Experiment gives Mo2Se3Te (alloy, P63/mmc) an optical gap of 1.42 eV (1 layer, photoluminescence peak).
Q: What does B3LYP give for Mo2Se3Te [#156]?
A: The calculated widest gap near the Fermi level is 1.520 eV and the calculated gap between filled and empty levels is 1.520 eV.

As measured, CdTe (P63mc) has a band gap of 1.47 eV (film, UV-Vis absorption).
Task: estimate the HSE06@PBE result for a neutral Te vacancy in wurtzite CdTe [P63mc] (36-atom cell).
Answer: calculated widest gap near the Fermi level 1.688 eV and calculated gap between filled and empty levels 1.688 eV

Task: estimate the PBE+D3(BJ) result for GeSiO4 [#20].
Answer: calculated widest gap near the Fermi level 4.261 eV and calculated gap between filled and empty levels 4.261 eV

Task: estimate the PBE+D3(BJ) result for a Se-for-I substitution (next to 2 I) in SbI3Cl8 [#2] (16.7% Se substitution).
Answer: calculated widest gap near the Fermi level 0.612 eV and calculated gap between filled and empty levels 0.100 eV

Experimentally, undoped GaSe (R3m) has a band gap of 2.0 eV.
Task: estimate the r2SCAN+D3(BJ) result for a neutral Ga vacancy (site 2 of 2) in 3R-GaSe (supercell of 28 atoms).
Answer: calculated widest gap near the Fermi level 0.802 eV and calculated gap between filled and empty levels 0.000 eV

Measurements on Si (Fd-3m) find a band gap of 1.12 eV (adamantine, 300 K).
Q: What does mBJ give for diamond cubic Si?
A: The calculated widest gap near the Fermi level is 1.266 eV and the calculated gap between filled and empty levels is 1.266 eV.

Q: What does SCAN give for LiAlBr4 [#65]?
A: The calculated widest gap near the Fermi level is 3.154 eV and the calculated gap between filled and empty levels is 3.154 eV.

Task: estimate the HSE03 result for Hg substituting for Al in LaYAl2O6 [Imm2] (1 in 8).
Answer: calculated widest gap near the Fermi level 4.011 eV, calculated gap between filled and empty levels 0.868 eV, net spin moment of the cell 1 μB and largest spin moment on one atom 0.242 μB

Task: estimate the HSEsol result for a N-for-O substitution (site 2 of 2) in ScCu2InO4 [#164] (25% N substitution) (remark: doubtful).
Answer: calculated widest gap near the Fermi level 1.932 eV, net spin moment of the cell 0.358 μB and largest spin moment on one atom 0.158 μB

Q: What does PBE+D3(BJ) give for the neutral H interstitial in LiAlS2 [#160] (supercell of 28 atoms)?
A: The calculated widest gap near the Fermi level is 1.640 eV and the calculated gap between filled and empty levels is 0.000 eV.

Task: estimate the HSE06 result for PbCdSSe [#160].
Answer: calculated widest gap near the Fermi level 1.820 eV and calculated gap between filled and empty levels 1.820 eV

Q: What does HSE06 give for a 2D sheet of AlS?
A: The calculated widest gap near the Fermi level is 2.946 eV and the calculated gap between filled and empty levels is 2.946 eV.